Formula  Space group  System  Method  Remark  Result  experimental value
Hf2GaC  P6_3/mmc, hexagonal  -  HSE06  -  atomic volume 16.3 A^3/atom  -
Ca3ZnO4  Cmmm, orthorhombic  -2.4% strain applied along the [001] axis  rigid-ion Morse (force field)  -  atomic volume 12.5 A^3/atom  -
SrCo2Al3  P6/mmm, hexagonal  -  SevenNet-l3i5 (machine-learned potential)  -  bulk modulus 84 GPa  -
HgCdSTe  R3m, rhombohedral  -  PET-OMAD-S (machine-learned potential)  -  bulk modulus 46 GPa  -
MnCo2Pd  P4mm, tetragonal  under 9 GPa pressure  PET-OMat-S (machine-learned potential)  -  frequency of the lowest Γ-point optical mode (negative values denote imaginary frequencies) 121.0 1/cm  -
LaRhH6  R-3m, rhombohedral  -  PET-OMAD-S (machine-learned potential)  doubtful: it relaxed to a cell whose proportions differ from the given one's by over 8%  frequency of the lowest Γ-point optical mode (negative values denote imaginary frequencies) -114.2 1/cm  -
SrSn2Bi  P4/mmm, tetragonal  -  r2SCAN  -  frequency of the lowest Γ-point optical mode (negative values denote imaginary frequencies) -42.73 1/cm  -
KAgC2  P4/mmm, tetragonal  -  OFR2  -  atomic volume 23.2 A^3/atom  -
Sr2As2O2S3  C2/m  -  r2SCAN  -  frequency of the lowest Γ-point optical mode (negative values denote imaginary frequencies) -163.7 1/cm; ⟨ε∞⟩ 8.574; n_avg (long-wavelength limit, mean over directions) 2.928  -
LiLuC2O6  R-3, rhombohedral  -  LDA  doubtful: it includes the strain energy of another functional's geometry  E_form -2.39 eV atom⁻¹  -
SnCu  P6/mmm, hexagonal  -  r2SCAN  -  ρ_calc 7.901 g cm⁻³; average distance from each atom to its closest neighbor 2.716 Å; cell parameter a 5.380 Å; lattice parameter c 4.585 Å; shortest interatomic distance involving Sn 2.690 Å  -
MgY2ZrN4  I-42m, tetragonal  -  mBEEF  -  direction-averaged hole mass mh (harmonic mean) 1.534 m0  -
c-Zr3N4  I-43d  +1% biaxial strain in the (110) plane  PET-OMat-S (machine-learned potential)  without LO-TO splitting  highest optical phonon frequency at Γ 631 1/cm  -
Mg2Zn3S2SeTe2  Cm, monoclinic  -  PBEsol  -  effective mass of electrons 0.15 m0  -
SrPt2Cu3  P6/mmm  on the lattice of SrPt2Au3  HSE06  -  density of electronic states g(E) within roughly 0.2 eV on either side of the Fermi level 0.270 states/eV per atom  -
MgTiAu2  P63/mmc  -  PET-MAD-S 1.6 (machine-learned potential)  -  isotropic shear modulus μ (Hill approximation) 41.78 GPa; Young's modulus E in the Hill approximation 111.4 GPa; elastic modulus C11 183.4 GPa; elastic modulus C12 79.05 GPa; elastic modulus C13 57.42 GPa; elastic modulus C33 249.7 GPa  -
zinc-blende ZnSe  F-43m, cubic  under 1 GPa pressure  N12-SX  -  atomic volume 22.5 A^3/atom  ZnSe (F-43m) at ambient pressure: volume = 22.76 Å³/atom (diffraction)
Al7P2As3Sb2  R3m, rhombohedral  -  HISS  -  computed Eg (direct) 1.757 eV; direction-averaged hole mass mh (harmonic mean) 0.293 m0  -
LaPdZnSi2  I-4m2, tetragonal  in the LaPdZnGe2 lattice  PBEsol  -  density of electronic states g(E) within roughly 0.2 eV on either side of the Fermi level 0.255 states/eV per atom  -
niobium digermanide  I4/mmm, tetragonal  -  optB88-vdW  -  atomic volume 17.2 A^3/atom  -
Ir2In2B  Immm, orthorhombic  -  r2SCAN  -  density of electronic states g(E) within roughly 0.2 eV on either side of the Fermi level 0.299 states/eV per atom  -
TlAgSe  P4/nmm, tetragonal  -  PET-MAD-S 1.6 (machine-learned potential)  -  E_form -0.33 eV atom⁻¹  TlAgSe (Pnma): formation enthalpy = -74.3 kJ/mol (298 K, EMF)
HgZn4SSe4  R3m  -0.5% biaxial strain in the (10-10) plane  HSE06  -  computed Eg (direct) 1.200 eV; E(ε) − E(0) 0.396 meV atom⁻¹; average of the two in-plane principal stresses (tension taken as positive) -0.538 GPa  -
C54 RuAl2  -  under 3 GPa pressure  HSE06  -  atomic volume 13.4 A^3/atom  -